{"compound": "trigonal ordered MoSe₁.₇₅Te₀.₂₅", "space_group": "P3m1, trigonal", "system": "V_Se⁰ center (site 3 of 7), 48 atoms per supercell", "method": "HSE", "calculated largest gap near E_F [eV]": 0.327, "calculated energy gap between occupied and unoccupied states [eV]": 0.327}
{"compound": "gamma-AlLiO₂ (001)", "system": "film thickness 4.7 Å", "method": "HSE06@PBE", "E_vac − E_VBM [eV]": 7.37}
{"compound": "hexagonal TiBeB (11-20)", "space_group": "P-6m2, hexagonal", "system": "film thickness 8.2 Å", "method": "GGA-PBE", "average nearest-neighbor distance ⟨d_NN⟩ [angstrom]": 2.012, "z_max − z_min of the slab's atomic positions [angstrom]": 6.711, "minimum nearest-neighbour distance [angstrom]": 1.814}
{"compound": "cubic ScN", "method": "GGA-PBE", "bulk elastic modulus [GPa]": 199, "experimental value": "bulk modulus = 221 GPa (powder, synchrotron XRD in a diamond anvil cell to 53.9 GPa)"}